First-principles data

Ag2LiSbTe4 (space group I-42m, no. 121) was studied in rMS-RPBEl, where its volume equals 33.9 Å³/atom.
In experiments on C13H16Ru (P212121), the volume is 8.90 Å³/atom (150 K, diffraction). C13H16Ru (space group P212121, no. 19) was studied in PET-MAD-S 1.6+D3(BJ) (machine-learned potential), where its volume equals 8.3 Å³/atom.
Within PET-OMat-S (machine-learned potential), Co2Pt3Ni2 (space group I4mm, no. 107) is found to have a volume of 13.0 Å³/atom.
NiAsO2 (space group P1, no. 1) (spins alternating (110) planes) was studied in PBEsol, where its volume equals 12.5 Å³/atom.
Within LDA, Cs2MgSi (space group Cmcm) is found to have a volume of 37.9 Å³/atom.
Within r2SCAN, SrRu2S6 (space group P-31m, no. 162) is found to have a volume of 19.0 Å³/atom.
Within HSE06, SnAg2SbBi2 (space group Cm) is found to have a volume of 27.7 Å³/atom.
Within SevenNet-0 (machine-learned potential), BaMgCu2P2 (space group P-3m1) (+1.5% biaxial strain in the (10-10) plane) is found to have a volume of 19.3 Å³/atom.